First-principles data

Q: What does PBE0 give for CO4Si (P-3m1, no. 164)?
A: The theoretical direct band gap is 4.145 eV.

Q: What does HSE06@PBE give for KLiNb2O6 (R3, no. 146) (-2% biaxial strain in the (0001) plane)?
A: The theoretical VBM–CBM gap is 6.0 eV.

Task: estimate the MACE-MPA-0 (machine-learned potential) result for WS2 (Pmn21) (remark: doubtful: it includes the strain energy of another functional's geometry).
Answer: formation energy -0.6 eV per atom
Experiment gives WS2 (hexagonal, P63/mmc) a formation enthalpy of -259.4 kJ/mol (298 K).

Task: estimate the PBE result for AlN3Sc2 (Immm, no. 71).
Answer: theoretical direct band gap 1.624 eV

Task: estimate the PBEsol result for Fe6NiPt (P4/mmm, no. 123) (+0.75% uniaxial strain along [110]).
Answer: magnetic moment 2.1 μB per atom

Q: What does PBEsol give for Al3GaN4 (Pm, no. 6) (-2% biaxial strain in the (010) plane)?
A: The theoretical VBM–CBM gap is 3.6 eV.
In experiments on Al3GaN4 (alloy, P63mc), the band gap is 5.2 eV (film, doped, 295 K, photoluminescence).

Task: estimate the r2SCAN result for In3AlSb4 (Cm) (Cm order with 33% unlike pairs).
Answer: total energy with respect to the Cm configuration with 42% unlike-atom pairs 0.666 meV atom⁻¹

Q: What does r2SCAN give for Ca2O6TiZr (P4/mmm, no. 123) (at 8 GPa)?
A: The lattice parameter a is 5.550 Å, the c is 3.959 Å, the ρ is 4.293 g/cm3, the mean NN distance is 2.098 Å, the shortest Zr–X distance (X in the first shell) is 1.979 Å and the maximum distance from Zr to its first-shell neighbors is 2.026 Å.